Q: What does rSCAN give for Bi3GaO6 (space group R3) (remark: doubtful: it includes the strain energy of another functional's geometry)?
A: The heat of formation is -1.40 eV atom⁻¹.

Q: What does PBEsol give for C₅Hf₂Ta₂W (space group #44)?
A: The heat of formation is -0.66 eV atom⁻¹.

Q: What does PBEsol give for F₄InTi (space group #215)?
A: The heat of formation is -2.48 eV atom⁻¹.

Q: What does PBE+D3(BJ) give for an atomically thin sheet of 1T'-MoTe₂ (1 layer)?
A: The heat of formation is -0.12 eV atom⁻¹.

Q: What does r2SCAN+rVV10 give for Sc4In2GaAlN8 (space group Cm) (remark: doubtful: it includes the strain energy of another functional's geometry)?
A: The heat of formation is -1.32 eV atom⁻¹.

Q: What does SCAN give for GeSi11 (space group P-4m2)?
A: The heat of formation is 0.01 eV atom⁻¹.

Q: What does PW91 give for CrSb₂Ti (space group #164) (remark: doubtful: it includes the strain energy of another functional's geometry)?
A: The heat of formation is -0.14 eV atom⁻¹.

Task: estimate the vdW-DF-cx result for an atomically thin sheet of 2H-SSeW (1 layer).
Answer: heat of formation -0.68 eV atom⁻¹

Task: estimate the PBE result for Al₃InN₄Ti₁₂ (space group #229).
Answer: heat of formation -0.93 eV atom⁻¹

Q: What does PBE give for IrRh₂Sn (space group #139) (remark: doubtful: it includes the strain energy of another functional's geometry)?
A: The heat of formation is -0.07 eV atom⁻¹.

Q: What does PBEsol give for NbRu₂Ta (space group #123)?
A: The heat of formation is -0.25 eV atom⁻¹.

Task: estimate the PBEsol result for As₅SbSr₃Zn₆ (space group #157).
Answer: heat of formation -0.61 eV atom⁻¹

Measurements on CSi (phase not stated) find a formation enthalpy of -65.3 kJ/mol (298 K, marked uncertain).
Task: estimate the r2SCAN+D4 result for wurtzite CSi (remark: doubtful: it includes the strain energy of another functional's geometry).
Answer: heat of formation -0.38 eV atom⁻¹

Task: estimate the BLYP result for Co₄Fe₆NiPt (space group #12) (remark: doubtful: it includes the strain energy of another functional's geometry).
Answer: heat of formation -0.02 eV atom⁻¹

Q: What does LDA give for GePt₆Si₂ (space group #174) (remark: doubtful: it includes the strain energy of another functional's geometry)?
A: The heat of formation is -0.55 eV atom⁻¹.

Task: estimate the PBE result for Nb₂S₅Se₂TeW₂ (space group #6) (remark: doubtful: it includes the strain energy of another functional's geometry).
Answer: heat of formation -0.78 eV atom⁻¹

Task: estimate the PBE result for TaVNbWO8 (space group Imm2) (remark: doubtful: it includes the strain energy of another functional's geometry).
Answer: heat of formation -2.41 eV atom⁻¹

Task: estimate the LDA result for NiCu2Au (space group P2/m).
Answer: heat of formation 0.05 eV atom⁻¹

In the lab, TaS2 (P63/mmc) shows a formation enthalpy of -354 kJ/mol (powder, Kubaschewski's thermochemical tables).
Task: estimate the MACE-MPA-0 (machine-learned potential) result for 2H-TaS2 (space group P63/mmc) (remark: doubtful: it includes the strain energy of another functional's geometry).
Answer: heat of formation -1.04 eV atom⁻¹

When O4TaY (P2/c) is measured, the formation enthalpy is -2067 kJ/mol (M' monoclinic, powder, 298 K, oxide melt solution calorimetry with literature oxide enthalpies).
Task: estimate the PBE result for M'-O₄TaY (space group #13) (remark: doubtful: it includes the strain energy of another functional's geometry).
Answer: heat of formation -3.32 eV atom⁻¹

Q: What does PW91 give for Si₃Ti₃V₂ (space group #193) (remark: doubtful: it includes the strain energy of another functional's geometry)?
A: The heat of formation is -0.73 eV atom⁻¹.

Task: estimate the PBE+D3(BJ) result for Ga2SeS (space group C2/m).
Answer: heat of formation -0.64 eV atom⁻¹

Task: estimate the PBEsol result for Al₂InN₈Sc₅ (space group #35).
Answer: heat of formation -1.53 eV atom⁻¹

Q: What does PW91 give for SnGeTeSe (space group Cm) (remark: doubtful: it includes the strain energy of another functional's geometry)?
A: The heat of formation is -0.24 eV atom⁻¹.

Q: What does PBEsol give for Ga₂InO₆Sc (space group #146)?
A: The heat of formation is -2.24 eV atom⁻¹.

Task: estimate the r²SCAN result for Na2PtH4 (space group I4/mmm).
Answer: heat of formation -0.45 eV atom⁻¹

Q: What does r²SCAN give for BrMoTe₄ (space group #2) (remark: doubtful: it includes the strain energy of another functional's geometry)?
A: The heat of formation is -0.32 eV atom⁻¹.

In the lab, GeSb2Te4 (phase not stated) shows a formation enthalpy of -92 kJ/mol, or -0.136 eV/atom.
Q: What does rev-vdW-DF2 give for GeSb₂Te₄ (space group #160)?
A: The heat of formation is -0.11 eV atom⁻¹.

Task: estimate the r²SCAN result for NaH3SeO5 (space group Cc).
Answer: heat of formation -1.12 eV atom⁻¹

Task: estimate the PBEsol result for Cu₂Ni (space group #71).
Answer: heat of formation 0.02 eV atom⁻¹

Task: estimate the PBE result for K4BePAs (space group R3m).
Answer: heat of formation -0.41 eV atom⁻¹

Q: What does PBE give for LaCuGe (space group P63/mmc) (remark: doubtful: it includes the strain energy of another functional's geometry)?
A: The heat of formation is -0.62 eV atom⁻¹.